DFT results

Measurements on InAgSe2 (I-42d) find a volume of 27.27 Å³/atom (diffraction). Calculations on chalcopyrite InAgSe2 (I-42d) with RPBE yield an atomic volume of 30.3 A^3/atom.
With vdW-DF3-opt2, we obtain for Pb2V2O11Se2 (P-1) a lattice parameter along the a axis of 6.832 Å, a unit cell dimension b of 7.175 Å, a lattice parameter c of 9.838 Å, a unit-cell parameter α of 96.72 degrees, an interaxial angle β of 92.99 degrees and a unit-cell parameter γ of 95.44 degrees.
Experiment gives Al2MgO4 (Fd-3m) a highest zone-centre phonon of 782 cm⁻¹ (cubic spinel, single crystal, Raman spectroscopy). With HSE06, we obtain for Al2MgO4 spinel (remark: without LO-TO splitting) a top zone-centre optical mode of 774 1/cm.
With PBEsol, we obtain for AlNiY (P-62m) a formation enthalpy of -0.60 eV per atom.
Measurements on Ga2SrO4 (P21/c) find a volume of 14.42 Å³/atom (diffraction). Calculations on Ga2SrO4 (P21/c) with r2SCAN+rVV10 yield an atomic volume of 14.2 A^3/atom.
Calculations on calcite-type GaBO3 with r2SCAN+D3 yield a calculated smallest direct band-gap energy E_g,dir of 5.11 eV.
Experimentally, SnSe (Pnma) has a refractive index of 3.9 (orthorhombic distorted rock salt, 300 K). With r2SCAN0, we obtain for α-SnSe (remark: of the electrons alone, at long wavelengths) a refractive index (RI) of 3.31 and a Δn of 0.196.
Calculations on D024 Ni3Ti with optB86b-vdW yield an effective isotropic shear modulus μ of 103 GPa, an isotropic modulus of elasticity E of 265 GPa, an aggregate Poisson's ratio of 0.285, a C11 of 354 GPa, a C12 of 140 GPa and a C13 of 119 GPa.
Calculations on CrC6O6 (Pnma) with r2SCAN+rVV10 yield a cohesive energy (E_c) of 5.93 eV per atom.
With revPBE+D3, we obtain for wolframite TaInO4 a formation enthalpy of -2.28 eV per atom.
Experiment gives Ir2La (Fd-3m) a = 7.686 Å (diffraction). Calculations on cubic Laves phase Ir2La with PBE yield a lattice parameter along the a axis of 7.738 Å.
With vdW-DF3-opt2, we obtain for GaTi2N MAX phase a formation enthalpy of -1.33 eV per atom.
Calculations on AlCaSiN3 (Cc) with RPBE yield an atomic volume of 12.2 A^3/atom.
Calculations on Na6Si3OS8 (P21/c) with LAK yield a formation enthalpy of -1.39 eV per atom.
Experiment gives Fe3O4 (Fd-3m) a saturation moment per atom of 0.57 μB (magnetite, approximate value). With revPBE, we obtain for magnetite (Fe3O4) (Fd-3m) a magnetic moment of 0.57 μB/atom.
When AgTi (P4/nmm) is measured, the formation enthalpy is -3.199 kJ/mol (powder, direct synthesis calorimetry). With revTPSS, we obtain for B11 AgTi (P4/nmm) a formation enthalpy of -0.07 eV per atom.